Calculated properties

Experiment gives Ca3GeO5 (triclinic, P-1) a density of 3.55 g/cm³.
Q: What does r2SCAN give for Ca3GeO5 in P-43m?
A: The unit-cell parameter a is 5.053 Å, the crystallographic density Dx is 3.511 g/cm³ and the average nearest-neighbor distance is 2.041 Å.

Task: estimate the r2SCAN result for ZnAgPd₂ in P1̄, triclinic.
Answer: unit-cell parameter a 2.876 Å, lattice parameter b 4.749 Å, lattice constant c 4.814 Å, crystallographic density Dx 10.59 g/cm³, average nearest-neighbor distance 2.626 Å and Ag–neighbour distance averaged over the 12 closest atoms 2.804 Å

Task: estimate the r2SCAN result for Ag₂Cs₄PAs in Amm2, orthorhombic.
Answer: unit-cell parameter a 6.424 Å, lattice parameter b 11.10 Å, lattice constant c 8.087 Å, crystallographic density Dx 4.915 g/cm³, average nearest-neighbor distance 3.101 Å and Ag–neighbour distance averaged over the 2 closest atoms 2.494 Å

Task: estimate the PBEsol result for Sn₂Pb₂S₃Se in Pm, monoclinic.
Answer: unit-cell parameter a 7.190 Å, lattice parameter b 4.150 Å, lattice constant c 7.203 Å, crystallographic density Dx 6.779 g/cm³, average nearest-neighbor distance 2.868 Å and β (conventional cell) 109.5 deg

Task: estimate the r2SCAN result for Li₃Cl₂At in Imm2, orthorhombic.
Answer: unit-cell parameter a 4.224 Å, lattice parameter b 12.65 Å, lattice constant c 5.598 Å, crystallographic density Dx 3.348 g/cm³, average nearest-neighbor distance 2.453 Å and min. Li–1NN distance 2.369 Å

Task: estimate the r2SCAN result for Ir4Pt in I4/m.
Answer: unit-cell parameter a 6.107 Å, lattice constant c 3.863 Å, crystallographic density Dx 22.22 g/cm³, average nearest-neighbor distance 2.698 Å and Pt–neighbour distance averaged over the 12 closest atoms 2.739 Å

Q: What does r2SCAN give for orthorhombic CsSnBr3 in Pnma?
A: The unit-cell parameter a is 9.649 Å, the lattice parameter b is 4.502 Å, the lattice constant c is 17.20 Å, the crystallographic density Dx is 4.368 g/cm³, the average nearest-neighbor distance is 3.018 Å and the mean nearest-neighbour (NN) separation for bromine is 2.908 Å.

Task: estimate the r2SCAN result for AlGaAsSb in Pmc2₁, orthorhombic.
Answer: unit-cell parameter a 4.176 Å, lattice parameter b 7.215 Å, lattice constant c 6.873 Å, crystallographic density Dx 4.705 g/cm³ and average nearest-neighbor distance 2.516 Å

Task: estimate the r2SCAN result for Co₅IrTa₂ in Amm2, orthorhombic.
Answer: unit-cell parameter a 4.183 Å, lattice parameter b 5.232 Å, lattice constant c 8.985 Å, crystallographic density Dx 14.34 g/cm³ and average nearest-neighbor distance 2.493 Å

In experiments on WNiO4 (P2/c), a = 4.599, b = 5.661, c = 4.907 Å (powder, on the paper's own axes).
Q: What does HSE06 give for wolframite WNiO₄ (remark: not the ground state)?
A: The unit-cell parameter a is 4.614 Å, the lattice parameter b is 5.675 Å, the lattice constant c is 4.903 Å, the crystallographic density Dx is 7.930 g/cm³, the average nearest-neighbor distance is 1.868 Å and the β (conventional cell) is 89.99 deg.

Q: What does rVV10 give for TlTeH in P-1 (-0.8% biaxial strain in the (100) plane)?
A: The unit-cell parameter a is 4.570 Å, the lattice parameter b is 4.520 Å, the lattice constant c is 9.836 Å, the crystallographic density Dx is 6.256 g/cm³, the average nearest-neighbor distance is 2.220 Å and the min. H–1NN distance is 0.754 Å.

Task: estimate the r2SCAN result for Sn₂Ge₃S₂Se₃ in R3m, rhombohedral.
Answer: unit-cell parameter a 3.950 Å, lattice constant c 54.56 Å, crystallographic density Dx 5.109 g/cm³, average nearest-neighbor distance 2.659 Å, min. S–1NN distance 2.563 Å and d_max from S to its first coordination shell 3.104 Å

Measurements on Cs2S (Pnma) find a density of 4.19 g/cm³ (direct density measurement).
Q: What does HSE06 give for Cs₂S in Fm3̄m, cubic?
A: The unit-cell parameter a is 8.170 Å, the crystallographic density Dx is 3.628 g/cm³ and the average nearest-neighbor distance is 3.538 Å.

Task: estimate the r2SCAN result for NbInSn in Cmcm.
Answer: unit-cell parameter a 3.989 Å, lattice parameter b 15.27 Å, lattice constant c 4.096 Å, crystallographic density Dx 8.691 g/cm³ and average nearest-neighbor distance 2.880 Å

Measurements on unstrained Al4C3 (D71, R-3m) find a = 3.33, c = 24.94 Å. Measurements on unstrained Al4C3 (R-3m) find a density of 3 g/cm³ (X-ray density, X-ray diffraction).
Task: estimate the r2SCAN result for rhombohedral Al4C3 in R-3m (+1% biaxial strain in the (10-10) plane).
Answer: unit-cell parameter a 3.331 Å, lattice constant c 25.17 Å, crystallographic density Dx 2.944 g/cm³, average nearest-neighbor distance 1.969 Å, min. Al–1NN distance 1.928 Å and d_max from Al to its first coordination shell 2.186 Å

When Pb2AgBr5 (C2/c) is measured, a = 16.697, b = 7.053, c = 7.982 Å (crystal structure determination, on the paper's own axes).
Q: What does r2SCAN give for Pb₂AgBr₅ in C2/c, monoclinic?
A: The unit-cell parameter a is 16.70 Å, the lattice parameter b is 7.164 Å, the lattice constant c is 8.015 Å, the crystallographic density Dx is 6.420 g/cm³, the average nearest-neighbor distance is 2.901 Å and the β (conventional cell) is 95.84 deg.

Task: estimate the r2SCAN result for Ga₃Au₆Nb₂Ta in Cmmm, orthorhombic.
Answer: unit-cell parameter a 4.206 Å, lattice parameter b 12.60 Å, lattice constant c 7.741 Å, crystallographic density Dx 14.23 g/cm³ and average nearest-neighbor distance 2.839 Å

Task: estimate the r2SCAN result for Y₂LaNC₂ in P3̄m1, trigonal.
Answer: unit-cell parameter a 3.609 Å, lattice constant c 9.104 Å, crystallographic density Dx 5.737 g/cm³, average nearest-neighbor distance 2.551 Å, min. Y–1NN distance 2.498 Å and d_max from Y to its first coordination shell 2.571 Å

Task: estimate the HSE06 result for TaCs₃S₂Se₂ in Fmm2, orthorhombic ((001)-plane biaxial strain: +2%).
Answer: unit-cell parameter a 10.99 Å, lattice parameter b 13.66 Å, lattice constant c 8.814 Å, crystallographic density Dx 4.025 g/cm³, average nearest-neighbor distance 2.785 Å and min. S–1NN distance 2.253 Å

Task: estimate the r2SCAN result for LiSbS in P21/m.
Answer: unit-cell parameter a 4.513 Å, lattice parameter b 4.394 Å, lattice constant c 7.103 Å, crystallographic density Dx 3.791 g/cm³, average nearest-neighbor distance 2.444 Å and β (conventional cell) 90.90 deg

Task: estimate the r2SCAN result for CdZn4Te5 in I-4m2.
Answer: unit-cell parameter a 4.377 Å, lattice constant c 31.14 Å, crystallographic density Dx 5.634 g/cm³ and average nearest-neighbor distance 2.671 Å

Q: What does r2SCAN give for Mo₅Ta in Cmmm, orthorhombic ((001)-plane biaxial strain: +1%)?
A: The unit-cell parameter a is 4.528 Å, the lattice parameter b is 9.617 Å, the lattice constant c is 4.450 Å, the crystallographic density Dx is 11.32 g/cm³, the average nearest-neighbor distance is 2.731 Å and the min. Mo–1NN distance is 2.719 Å.

Measurements on unstrained ZrO2 (phase not stated) find a density of 6.1 g/cm³ (structural zirconia ceramic).
Q: What does r2SCAN give for rutile-type ZrO2 in P42/mnm (+1% biaxial strain in the (001) plane)?
A: The unit-cell parameter a is 4.919 Å, the lattice constant c is 3.240 Å, the crystallographic density Dx is 5.221 g/cm³, the average nearest-neighbor distance is 2.110 Å, the min. O–1NN distance is 2.110 Å and the d_max from O to its first coordination shell is 2.126 Å.

Task: estimate the HSE06+D3 result for CaFAt in P4/nmm, tetragonal.
Answer: unit-cell parameter a 4.044 Å, lattice constant c 9.577 Å, crystallographic density Dx 5.704 g/cm³, average nearest-neighbor distance 2.706 Å and F–neighbour distance averaged over the 4 closest atoms 2.376 Å